When MgScAgNi (space group F-43m) is calculated with GGA-PBEsol (remark: without LO-TO splitting), the top optical phonon is 271 cm⁻¹.
When rhombohedral Al2CuNiPt2 (space group R3m) ([1-100], [11-20] shear strain component = +6.75%) is calculated with PET-OMat-S (machine-learned potential) (remark: without LO-TO splitting), the top optical phonon is 318 cm⁻¹.
When monoclinic Zr2Cu (space group C2/m) is calculated with EAM (force field) (remark: without LO-TO splitting), the top optical phonon is 204 cm⁻¹.
We ran GGA-PBEsol on tetragonal Ga3MgBa (space group I-4m2) (remark: without LO-TO splitting) and found that its top optical phonon is 234 cm⁻¹.
When unstrained MgWO4 (P2/c) is measured, the highest zone-centre phonon is 917 cm⁻¹ (Raman spectroscopy). We ran HSE on wolframite-type MgWO4 (space group P2/c) (-1% biaxial strain in the (001) plane) (remark: without LO-TO splitting) and found that its top optical phonon is 950 cm⁻¹.
When L12 Pd3Ti is calculated with GGA-PBEsol (remark: without LO-TO splitting), the top optical phonon is 219 cm⁻¹.
When Mg6ZnO7 (space group Immm) is calculated with PET-OMAD-S (machine-learned potential) (remark: without LO-TO splitting), the top optical phonon is 637 cm⁻¹.
When rhombohedral Zn2STe (space group R3m) ([0001], [1-100] shear strain component = +5.4%) is calculated with GGA-PBEsol (remark: without LO-TO splitting), the top optical phonon is 322 cm⁻¹.
When La2CoGe (space group R3m) (on the lattice of La2CoSi) is calculated with r²SCAN (remark: without LO-TO splitting), the top optical phonon is 256 cm⁻¹.
When trigonal InSiS3 (space group P-31m) is calculated with r2SCAN+D3(BJ) (remark: without LO-TO splitting), the top optical phonon is 592 cm⁻¹.
We ran MACE-MPA-0+D3(BJ) (machine-learned potential) on hexagonal C6N6O3 (space group P63/m) (under 4 GPa pressure) (remark: without LO-TO splitting) and found that its top optical phonon is 2234 cm⁻¹.
When rhombohedral CdK4As2 (space group R-3m) is calculated with r²SCAN (remark: without LO-TO splitting), the top optical phonon is 258 cm⁻¹.